First-principles data

- C2 Th1 U1 [I4_1/amd, No. 141]: r²SCAN atomic volume 17.4 A^3/atom
- La2YbSb4 [P-4m2]: r²SCAN atomic volume 33.2 A^3/atom
- Fe4Mo3O13 [P1]: r2SCAN+U atomic volume 25.1 A^3/atom
- B4 Ir4 Na1 [P4_2/n, No. 86]: GGA-PBE atomic volume 12.7 A^3/atom
- In12 Mg3 Ni2 [I4/mmm, No. 139]: r²SCAN atomic volume 22.6 A^3/atom
- GaV4Se8 [R3m]: GGA-PBE atomic volume 20.5 A^3/atom [measured: GaV4Se8 (F-43m): volume 20.02 Å³/atom (diffraction)]
- Cr1 Na1 O6 Tc2 [R3, No. 146]: r2SCAN+U atomic volume 10.9 A^3/atom
- Cu1 Ni1 O2 [P3_121, No. 152]: r²SCAN atomic volume 9.3 A^3/atom
- La2 O6 Ti1 V1 [R-3, No. 148]: r2SCAN+U atomic volume 12.3 A^3/atom
- Mn1 Pd1 Rh1 [P4/nmm, No. 129]: r²SCAN atomic volume 14.2 A^3/atom
- Pt5 Y1 [P6/mmm, No. 191]: r²SCAN atomic volume 18.0 A^3/atom
- As1 Te2 Zr2 [P-3m1, No. 164]: r2SCAN+rVV10 atomic volume 26.6 A^3/atom
- Sr3Tm2O6 [R3]: r²SCAN atomic volume 16.2 A^3/atom
- FeBe2 [Fd-3m]: GGA-PBE atomic volume 8.5 A^3/atom [measured: FeBe2 (P63/mmc): volume 8.84 Å³/atom (diffraction)]
- Co1 La2 O6 V1 [P2_1/c, No. 14]: GGA-PBE atomic volume 12.2 A^3/atom
- Na3Mn2Co2P4 [I4mm]: r²SCAN atomic volume 16.2 A^3/atom
- Si2I3Br2 [P-1]: r2SCAN+D4 atomic volume 38.8 A^3/atom
- F6 Hg1 Pb1 [R-3, No. 148]: r²SCAN atomic volume 16.1 A^3/atom
- B2 F1 K1 O3 [P-3, No. 147]: r²SCAN atomic volume 11.5 A^3/atom
- Ag1 Pb2 Sb1 Te4 [Cmmm, No. 65]: GGA-PBE atomic volume 32.3 A^3/atom
- Co5 Fe1 Ge4 [Cm, No. 8]: GGA-PBE atomic volume 13.1 A^3/atom
- Cs2 Hg1 S4 Sn1 [Fddd, No. 70]: r2SCAN+rVV10 atomic volume 33.3 A^3/atom
- O4 Pt1 Rh2 [P2_1/c, No. 14]: r²SCAN atomic volume 11.1 A^3/atom
- In3 Pb3 Sc2 [P-4m2, No. 115]: r²SCAN atomic volume 25.1 A^3/atom
- K2NaMnCl6 [P21/c]: r2SCAN+U atomic volume 25.7 A^3/atom
- ordered In0.25Ga0.75 [Pmmn, No. 59]: r²SCAN atomic volume 20.6 A^3/atom
- Hg1 Sb2 Te5 Tl2 [Cm, No. 8]: r2SCAN+rVV10 atomic volume 33.7 A^3/atom
- witherite (BaCO3) [Pnma, No. 62]: PBE0 atomic volume 15.4 A^3/atom [measured: volume 15.23 Å³/atom (298 K, diffraction)]
- Li3 Mo2 N4 [P3m1, No. 156]: r²SCAN atomic volume 9.4 A^3/atom
- Rb2ZrBr6 [Fm-3m]: r²SCAN atomic volume 34.7 A^3/atom
- Cs1 P2 Rh2 [I4/mmm, No. 139]: r²SCAN atomic volume 22.3 A^3/atom
- Hf3 Ni4 Sb4 [I-42m, No. 121]: r²SCAN atomic volume 19.8 A^3/atom